M06-SX gives In4N2AsSb (Pmm2) a calculated band gap of 0.00 eV.
PBEsol gives V2WSi6 (C222) a density of states within about 0.2 eV of the Fermi level of 0.465 states/eV per atom, a shear modulus (Hill average) of 163.9 GPa, a Young's modulus (Hill average) of 387.4 GPa, a Poisson's ratio (Hill average) of 0.182, a longitudinal speed of sound in a polycrystal of 8.014 km/s and a transverse speed of sound in a polycrystal of 4.996 km/s.
PBEsol gives Pt5NiAs (P4/mmm) a volume of 15.2 Å³ per atom.
r²SCAN gives TiRh4Zn2Ge (I4mm) a density of states within about 0.4 eV of the Fermi level of 0.307 states/eV per atom and an energy relative to the P4/mmm order with 100% unlike pairs of -7.898 meV/atom.
HSE06+D3 predicts that ZrSe2O6 (P-3m1) (+1.5% biaxial strain in the (0001) plane) (remark: doubtful: it relaxed to a cell whose proportions differ from the given one's by over 8%) has a mean electron mass of 0.82 electron masses.
r²SCAN predicts that SrPd3Li2 (P6/mmm) has a volume of 17.6 Å³ per atom.
HSE06 predicts that WMoRuCo5 (C2) (-2.4% uniaxial strain along [010], other dimensions held) has a density of states within about 0.4 eV of the Fermi level of 0.468 states/eV per atom, an energy relative to the unstrained cell of 11.94 meV/atom and a uniaxial stress, positive in tension of -14.18 GPa.
HSE06 gives K2CdSnCl6 (R3) a calculated smallest direct gap of 3.708 eV and a hole mass (harmonic mean over directions) of 0.914 m_e.
PBEsol gives CdGeAs2 (Ama2) a volume of 25.4 Å³ per atom.
HSE06 predicts that Zr6MoCu (Pmmm) has a calculated band gap of 0.00 eV.
r2SCAN+D3(BJ) predicts that Hf3PtSe8 (P-3m1) (-3% biaxial strain in the (0001) plane) has a volume of 23.2 Å³ per atom.
LDA gives ordered Mo0.75W0.25Se3 (Cm) (remark: doubtful: it includes the strain energy of another functional's geometry) an energy of formation of -0.03 eV per atom.
PBEsol+DMFT gives MnRhSi2 (P21) (on the lattice of MnCoSi2) a largest lasting moment of a d shell in the paramagnet of 0.442 μB, a largest instantaneous moment of a d shell of 1.815 μB and a mass enhancement of the quasiparticles of 1.456.
WC predicts that YVSe4 (I41/a) (remark: doubtful: it includes the strain energy of another functional's geometry) has an energy of formation of -0.92 eV per atom.
rev-vdW-DF2 predicts that Zr2PdS6 (P-1) (on the lattice of Ti2PdS6) (remark: doubtful: the gap is so narrow that the bands may be crossed or inverted) has a calculated smallest direct gap of 0.091 eV.
r²SCAN gives Ca2WTiO6 (C2/m) a volume of 11.6 Å³ per atom.
HSE06 gives 2H-InAgO2 (P63/mmc) a calculated smallest direct gap of 2.549 eV, a shear modulus (Hill average) of 34.12 GPa, a Young's modulus (Hill average) of 93.63 GPa, an elastic constant C11 of 180.1 GPa, an elastic constant C12 of 69.85 GPa and an elastic constant C13 of 80.26 GPa. Measurements on InAgO2 (3-layer polytype, R-3m) find a smallest direct gap of 3.0 eV (powder, diffuse reflectance).
r²SCAN gives Co2Fe3Ni2 (R3m) (on the lattice of Co2Pd3Ni2) a net moment of 2.01 μB per atom.
r²SCAN gives LuCu2Al3 (P6/mmm) an energy of formation of -0.44 eV per atom.
HSE06 predicts that ordered Mg1.5Cd0.5Hf2Co3 (Pm) has an energy of formation of 0.22 eV per atom.
HSE06 predicts that Ta4Ir5P5 (I-4) has a volume of 17.7 Å³ per atom.
HSEsol gives Mn2SbN (P-6m2) (remark: not the ground state) a largest spin moment on one atom of 4.191 μB.
r²SCAN gives ordered In0.75Ga0.25P0.75Sb0.25 (Cm) (+3% uniaxial strain along [010]) a lattice constant a of 13.89 Å, a lattice constant b of 4.326 Å, a lattice constant c of 7.240 Å, a density of 4.882 g/cm³, a mean distance to the nearest neighbour of 2.523 Å and a shortest distance from P to its first shell of neighbours of 2.384 Å.
r²SCAN gives Rb4RuO4 (C2/m) a calculated band gap of 0.63 eV.
PBEsol predicts that CeIrSn3 (I4mm) has a calculated band gap of 0.00 eV.
r²SCAN gives BaAuZn2Si (I4mm) a density of 7.660 g/cm³, a mean distance to the nearest neighbour of 2.745 Å, a lattice constant a of 4.417 Å, a lattice constant c of 10.96 Å and a mean distance from the Si site to its 5 nearest neighbours of 2.583 Å.
GLLB-SC gives Ca2HfS4 (Pbam) a mean electron mass of 0.63 electron masses.
MS-B86bl predicts that RhNiAl (P3m1) (remark: doubtful) has a net moment of 0.21 μB per atom.
CHGNet 0.3.0 (machine-learned potential) predicts that Mn2CoSi3 (Cmmm) (+1.5% uniaxial strain along [100]) has an energy relative to the unstrained cell of 0.552 meV/atom and a uniaxial stress, positive in tension of 0.770 GPa.
SevenNet-l3i5+D3(BJ) (machine-learned potential) predicts that C4H10N2O2 (Pnma) (+1.6% biaxial strain in the (100) plane) has a volume of 9.8 Å³ per atom. In the lab, unstrained C4H10N2O2 (Pnma) shows a volume of 10.03 Å³/atom (293 K, diffraction).
PBEsol+DMFT gives Fe2CoPdNi4 (P4/mmm) a largest lasting moment of a d shell in the paramagnet of 2.636 μB and a largest instantaneous moment of a d shell of 2.814 μB.
r²SCAN predicts that Cu2AlBSe4 (I-4) has a hole mass (harmonic mean over directions) of 0.505 m_e, a shear modulus (Hill average) of 39.48 GPa, a Young's modulus (Hill average) of 102.2 GPa, an elastic constant C11 of 116.6 GPa and an elastic constant C12 of 62.13 GPa.